Computed values

[r²SCAN+rVV10] RbBeB3O6 (space group R3): mean atomic volume = 12 Å³ per atom
[r2SCAN] MoAu2Al7 intermetallic (space group I4/mmm): net spin moment = 0.0 μB per atom
[r2SCAN] Li3TaS4 (lithium tantalum sulfide) (space group P4_2/nmc): formation energy = -1.3 eV per atom
[r2SCAN] CsTaVO5 (cesium tantalum vanadium oxide) (space group C2/m): largest atomic magnetic moment = 0.68 Bohr magnetons, spontaneous magnetization = 0.00 T, lowest energy among non-FM spin configurations, referenced to FM = -13 meV per magnetic atom
[r2SCAN] YbCu2O2 (ytterbium copper oxide) (space group I4_1/amd): density = 8.51 g/cm3, energy relative to competing phases = 381 meV atom⁻¹, cohesive energy E_c = 4.60 eV per atom, electronic density of states at the Fermi level N(E_F) = 0.31 per eV per atom
[r²SCAN+U] monoclinic LuNiO3: mean atomic volume = 10 Å³ per atom; vs lab value: volume 10.31 Å³/atom (diffraction)
[rev-vdW-DF2] LiSn2P2 (space group R-3m): density = 4.59 g/cm3, energy relative to competing phases = 10 meV atom⁻¹, electronic density of states at the Fermi level N(E_F) = 0.22 per eV per atom
[r2SCAN] U3SiN (space group Pm-3m): largest atomic magnetic moment = 1.71 Bohr magnetons, spontaneous magnetization = 0.00 T, magnitude of the spin polarization at the Fermi level = 0.0 %, lowest energy among non-FM spin configurations, referenced to FM = -43 meV per magnetic atom
[HSE06] Cu2ZnGa2S5 (copper zinc gallium sulfide) (space group C222_1): calculated bandgap = 2.3 eV
[PBEsol] CaMnN2 (calcium manganese nitride) (space group I-42d): density = 4.21 g/cm3, electronic density of states at the Fermi level N(E_F) = 0.46 per eV per atom
[HSE06] Te2SO7 (space group Pmn21): calculated bandgap = 4.2 eV
[r2SCAN] CsRbNa4O3 (cesium rubidium sodium oxide) (space group I4mm): net spin moment = 0.0 μB per atom
[r²SCAN+D4] WOF4 (space group P-1): density = 5.30 g/cm3, energy relative to competing phases = 40 meV atom⁻¹; vs lab value: WOF4 (monoclinic, C2/m): density 5.13 g/cm³ (X-ray)
[HSE06+D3] YBi2O4Cl (space group P4/mmm): calculated bandgap = 2.4 eV; vs lab value: band gap 2.5 eV (powder, diffuse reflectance)
[HSE06] Sr2NiFeO6 (strontium nickel iron oxide) (space group Fm-3m): Heyd–Scuseria–Ernzerhof (HSE06) energy gap E_g = 0.00 eV
[r2SCAN] GdS2 (gadolinium sulfide) (space group P2_1/c): calculated bandgap = 0.7 eV